* cubic CdTe, -1% biaxial strain in the (110) plane: hybrid DFT (HSE06) calculated VBM–CBM gap 1.32 eV [expt.: unstrained CdTe (F-43m): band gap = 1.45 eV (298 K)]
* dolomite-type MgB₂SnO₆: DFT (LDA) calculated VBM–CBM gap 3.72 eV
* BaAlGe (P-6m2): RPBE calculated VBM–CBM gap 0.00 eV [expt.: band gap = 0 eV (a metal, no gap)]
* GeC (R-3m), +2.4% biaxial strain in the (0001) plane: HSE06@PBE calculated VBM–CBM gap 1.41 eV
* SrMg2Sb2 (P-3m1), -2% biaxial strain in the (0001) plane: HSE06@PBE calculated VBM–CBM gap 1.53 eV
* zincblende ZnO, +1% uniaxial strain along [001]: GLLB-SC calculated VBM–CBM gap 2.17 eV [expt.: unstrained ZnO (zinc blende, F-43m): band gap = 3.27 eV]
* wurtzite CdSe (P6₃mc): DFT (LDA) calculated VBM–CBM gap 0.42 eV [expt.: band gap = 1.7 eV (300 K)]
* wurtzite BP: GW (G0W0@PBE) calculated VBM–CBM gap 1.75 eV [expt.: BP (F-43m): band gap = 2.2 eV (powder, optical spectroscopy)]
* ScPtSb (F-43m), on the lattice of ScNiSb: GW (G0W0@PBEsol) calculated VBM–CBM gap 1.01 eV
* GaAlN₂ (I-42d): DFT (PBEsol) calculated VBM–CBM gap 2.85 eV
* NaN₃ (R-3m), started as R3m: DFT (PBEsol) calculated VBM–CBM gap 4.00 eV
* V₃N (P6₃22), on the lattice of Ni3N: DFT (PBE) calculated VBM–CBM gap 0.00 eV [expt.: unstrained V3N (phase not stated): band gap = 0 eV (metallic, no gap)]
* Al₂PAs (P-4m2), +2% biaxial strain in the (001) plane, other dimensions held: DFT (r2SCAN) calculated VBM–CBM gap 1.66 eV
* ZnSiN2 (P3m1): GW (G0W0@PBE) calculated VBM–CBM gap 2.03 eV
* B2 WMo (Pm-3m): DFT (PBEsol) calculated VBM–CBM gap 0.00 eV
* cubic Rb₂Se, -0.75% biaxial strain in the (001) plane: HSE06@PBE calculated VBM–CBM gap 2.65 eV
* Na (Im-3m), +2.25% shear strain between [110] and [001]: DFT (PBEsol) calculated VBM–CBM gap 0.00 eV [expt.: unstrained Na (bcc, Im-3m): band gap = 0 eV (a metal, no gap)]
* ScAlN₂ (R3m): DFT (PBEsol) calculated VBM–CBM gap 2.95 eV
* HgAlGaS₄ (I-4): HSE06@PBE calculated VBM–CBM gap 2.88 eV
* gamma-Mg₂SiO₄, +1.6% uniaxial strain along [001]: HSE06@PBE calculated VBM–CBM gap 6.83 eV [expt.: unstrained Mg2SiO4 (forsterite, Pnma): optical gap = 7.5 eV (single crystal, onset of absorption, possibly excitonic, band gap may be higher, optical transmission)]
* CdS (P6₃/mmc): DFT (PBEsol) calculated VBM–CBM gap 0.63 eV [expt.: CdS (phase not stated): band gap = 2.4 eV (direct, bulk)]
* rocksalt CsF: HSE06@PBE calculated VBM–CBM gap 7.39 eV [expt.: band gap = 9.8 eV (single crystal, direct)]
* B2 ScPt: DFT (r2SCAN) calculated VBM–CBM gap 0.00 eV [expt.: band gap = 0 eV (CsCl type, a metal, no gap)]
* InBN₂ (P-4m2), -0.5% biaxial strain in the (001) plane: B3LYP calculated VBM–CBM gap 2.45 eV
* Cd₂STe (P-4m2), +1.5% biaxial strain in the (001) plane: HSE06@PBE calculated VBM–CBM gap 1.28 eV
* Lu2VPO8 (I-4m2): HSE03 calculated VBM–CBM gap 4.36 eV
* β-HgS (F-43m): hybrid DFT (HSE06) calculated VBM–CBM gap 0.29 eV [expt.: HgS (F-43m): optical gap = 0.54 eV (film, absorption edge from transmission and reflection)]
* rock-salt NaBr (Fm-3m), +3% biaxial strain in the (111) plane: GW (G0W0@LDA) calculated VBM–CBM gap 6.35 eV [expt.: unstrained NaBr (rock-salt, Fm-3m): band gap = 7.5 eV (approximate)]
* Si2GeSn (Fmm2), -1% uniaxial strain along [010]: DFT (PBEsol) calculated VBM–CBM gap 0.00 eV
* rock-salt CaS (Fm-3m): HSE06@PBE calculated VBM–CBM gap 3.50 eV [expt.: band gap = 4.4 eV]
* Ca3GeP (Pm-3m): PW91 calculated VBM–CBM gap 0.00 eV
* Mg₂HgSSe₂ (I-4m2), on the lattice of Cd2HgSSe2: PW91 calculated VBM–CBM gap 1.01 eV